{"compound": "Na2Pd3O4", "space_group": "Immm", "method": "HSE06 hybrid DFT", "lattice constant a [Å]": 3.041, "lattice constant b [Å]": 5.443, "lattice constant c [Å]": 13.27, "density [g/cm³]": 6.489, "mean distance to the nearest neighbour [Å]": 2.102, "shortest distance from Na to its first shell of neighbours [Å]": 2.352, "measured": "density = 6.5 g/cm³ (orthorhombic, X-ray density, X-ray diffraction)"}
{"compound": "SrPbF6", "space_group": "Fm-3m", "method": "PET-MAD-S 1.6 (machine-learned potential)", "remark": "without LO-TO splitting", "highest zone-center phonon [cm-1]": 574}
{"compound": "Ca3MgCuAg", "space_group": "I4/mmm", "method": "AM05", "remark": "doubtful: it includes the strain energy of another functional's geometry", "energy of mixing from Ca3MgAg2 and Ca3MgCu2 in the P4/mmm structure [meV/atom]": 6.492}
{"compound": "Mg6ZnO7", "space_group": "R-3m", "method": "DFT (PBEsol)", "bulk modulus [GPa]": 164}
{"compound": "PtAu3", "space_group": "Pmmm", "method": "TPSS", "volume [Å³/atom]": 17}
{"compound": "TiNbN2", "space_group": "Pmma", "method": "r2SCAN meta-GGA", "volume [Å³/atom]": 10}
{"compound": "Sc2S3", "space_group": "C2/m", "system": "ε_[010] = -2.25%, uniaxial", "method": "WC", "volume [Å³/atom]": 20}
{"compound": "WMo3S8", "space_group": "P-6m2", "system": "shear strain of +1.12% between the [1-100] and [0001] directions", "method": "r2SCAN+D3(BJ)", "lowest optical phonon at the zone centre (negative if imaginary) [cm⁻¹]": 19.20}
{"compound": "Cs2K2OI2", "space_group": "I4/mmm", "method": "DFT (PBEsol)", "shear modulus (Hill average) [GPa]": 5.11, "Young's modulus (Hill average) [GPa]": 13.53, "elastic constant C11 [GPa]": 27.42, "elastic constant C12 [GPa]": 11.59, "elastic constant C13 [GPa]": 4.52}
{"compound": "Y3CuPbS7", "space_group": "P63", "method": "DFT (PBEsol)", "volume [Å³/atom]": 21}
{"compound": "Rb3KI8", "space_group": "Cm", "method": "PET-OMAD-S (machine-learned potential)", "volume [Å³/atom]": 48}
{"compound": "Cu2HgGeS2Te2", "space_group": "Fmm2", "system": "+1.6% (010) biaxial strain, out-of-plane dimension fixed", "method": "HSE06 hybrid DFT", "remark": "doubtful", "calculated smallest direct gap [eV]": 0.629}
{"compound": "Sc2InAlN4", "space_group": "R-3m", "method": "MS1", "volume [Å³/atom]": 11}
{"compound": "W2Ti2S7Se", "space_group": "P3m1", "system": "ε_biax = +3% in the (0001) plane", "method": "rVV10", "volume [Å³/atom]": 20}
{"compound": "BaNb2O6", "space_group": "Pbam", "method": "BLYP", "remark": "doubtful: it includes the strain energy of another functional's geometry", "formation energy [eV/atom]": -2.9}
{"compound": "Cu2CdGeS2Te2", "space_group": "Fmm2", "method": "optB88-vdW", "remark": "doubtful: it includes the strain energy of another functional's geometry", "formation energy [eV/atom]": -0.3}
{"compound": "CsAsTe2", "space_group": "R3m", "method": "DFT (PBEsol)", "remark": "doubtful", "mean electronic relative permittivity": 15.62, "long-wavelength refractive index (mean over directions)": 3.953}
{"compound": "LT-ZrMo2O8", "system": "ε_[001] = -1%, uniaxial", "method": "r2SCAN meta-GGA", "energy relative to the unstrained cell [meV/atom]": 0.580, "uniaxial stress, positive in tension [GPa]": -0.888}
{"compound": "zinc-blende BeS", "system": "+3% (001) biaxial strain, out-of-plane dimension fixed", "method": "PET-OMat-S (machine-learned potential)", "remark": "without LO-TO splitting", "highest zone-center phonon [cm-1]": 514}
{"compound": "Cu2Al", "space_group": "P-3m1", "method": "PET-OMAD-S (machine-learned potential)", "formation energy [eV/atom]": -0.2, "measured": "Cu2Al (γ): formation enthalpy = -68.9 kJ/mol"}
{"compound": "hexagonal GaS", "system": "ε_[0001] = +1.5%, uniaxial", "method": "rev-vdW-DF2", "calculated band gap [eV]": 1.6, "measured": "unstrained GaS (layered hexagonal, P63/mmc): band gap = 2.52 eV (photoconductivity spectroscopy)"}
{"compound": "Ru4GeSi", "space_group": "P4/mmm", "method": "r2SCAN-L", "calculated band gap [eV]": 0.0}
{"compound": "chalcopyrite ZnSiN2", "method": "GLLB-SC", "hole mass (harmonic mean over directions) [m_e]": 1.371}
{"compound": "NaBeSb", "space_group": "P6_3/mmc", "method": "r2SCAN meta-GGA", "mean electronic relative permittivity": 8.533, "long-wavelength refractive index (mean over directions)": 2.921}